orthorhombic Na2La2Pd24As16O (Amm2), non-spin-polarized by r2SCAN => ΔH_f -0.5 eV per atom
AgMgGaTe3 (C2221) by HSE06 => calculated band gap 1.8 eV
triclinic BaGa2GeS6 (BGGS) (P1) by HSE06 => calculated minimum direct band gap 3.53 eV, bandgap calculated with spin–orbit coupling (SOC) 3.48 eV; vs experimental value: BaGa2GeS6 (R3): band gap = 3.37 eV; BaGa2GeS6 (alloy, R3): band gap = 3.23 eV
tetragonal Y7RhV8O32 (I-4) by r2SCANh => calculated band gap 1.9 eV
monoclinic SrYF5 (C2/c) by r2SCAN => elastic shear modulus 32.1 GPa, Young's modulus 85.4 GPa
orthorhombic ZrTi4N6 (Cmcm), B interstitial defect (B_i) by r2SCAN => binding energy of a single interstitial B atom 0.20 eV, relaxation volume of one B interstitial 1.5 Å^3, change in total magnetic moment of the cell on adding one B atom 0.00 μB
orthorhombic SmPdAl (Pnma), (101) slab by r2SCAN (remark: on (101), S next to Sm, H to Pd and Sm) => final-state energy for H2S dissociation onto adjacent sites (r2SCAN) -2.41 eV
Pd5Te7 (C2/m) by r2SCAN => volume 24 Å³/atom
triclinic Ga7Al24WN32 (P1), (111) slab by r2SCAN (remark: may be polar) => surface energy per unit area 2.0 J m⁻²
orthorhombic NiPt3O6 (Cmmm) by r2SCAN+U => elastic shear modulus 75 GPa, Young's modulus 202 GPa
tetragonal LaAgSb2 (P4/nmm) by HSE06 => calculated band gap 0.0 eV; vs experimental value: band gap = 0 eV (a metal, no gap)
orthorhombic Sc4AsS2 (Cmcm) by r2SCAN => ρ 3.94 g cm⁻³, decomposition energy (negative if stable) 11 meV/atom, atomization energy per atom 5.23 eV per atom, density of states at the Fermi level 0.54 per eV per atom